First-principles data

compound  space group  system  functional  volume per atom [Å³ per atom]  lab value
PdCo3  R-3m, no. 166  -  EAM (force field)  12.3  -
tetragonal HfO2  -  (001) in-plane biaxial strain of -3.6%  DFT (LDA)  10.0  unstrained HfO2 (P21/c): volume = 11.53 Å³/atom (diffraction)
Ba2TiRuO6  P4/mmm  -  DFT-PBEsol  12.5  -
ScGaS2Se  P2/m, no. 10  -  DFT-PBEsol  21.6  -
PbTiN2  P-6m2, no. 187  -  DFT (r2SCAN)  15.1  -
La2PtSnO6  R-3, no. 148  -  DFT-PBE  14.4  -
SnSi3Ge4  P3m1  -  DFT-PBEsol  23.0  -
Hg6S2SeTe3  Cm  +2% biaxial strain in the (001) plane  MACE-MPA-0+D3(BJ) (machine-learned potential)  31.4  -
ordered Sn0.2Si0.3Ge0.5  Imm2, no. 44  [010] axis strained uniaxially by +3%  DFT (r2SCAN)  24.4  -
ordered CsCl0.5I0.5  R-3m, no. 166  -  DFT-PBEsol  49.2  -
Zr5C2N3  R-3m, no. 166  (0001) in-plane biaxial strain of +3%  DFT (r2SCAN)  13.0  -
rocksalt LaS  Fm-3m, no. 225  -  PET-OMAD-S (machine-learned potential)  24.7  volume = 25.08 Å³/atom (diffraction)
CdZn3S2Te2  Cmm2  -  DFT-PBE  26.3  -
Cd5S2SeTe2  R3m  -  Stillinger-Weber (force field)  28.8  -
Na4MnN2S  P4/mmm  at 1.5 GPa  DFT-PBEsol  14.7  -
Cs2InAgCl6 double perovskite  -  -  PET-OMat-S (machine-learned potential)  30.3  volume = 28.68 Å³/atom (213 K, diffraction)
NaBiTe2  Fdd2, no. 43  -  MACE-MPA-0 (machine-learned potential)  34.3  -
HfSiO4  I-4m2, no. 119  -  DFT-PBEsol  11.3  HfSiO4 (I41/amd): volume = 10.73 Å³/atom (diffraction)
ordered Hf0.25Zr0.375Ti0.375Si  Pmm2, no. 25  -  DFT (r2SCAN)  16.8  -
Nb2ZrRe  P2/m, no. 10  -  DFT-PBEsol  17.4  -
IrCoPtSi6  P3m1, no. 156  4.5 GPa  SCAN  14.1  -
AgCu5Sn2  Pm  -1.5% uniaxial strain along [100]  PET-OMAD-S (machine-learned potential)  14.5  -
ordered Ta0.5Nb0.5N  Imm2, no. 44  -  rVV10  11.2  -
RhPt  R-3m, no. 166  -  LAK  15.3  -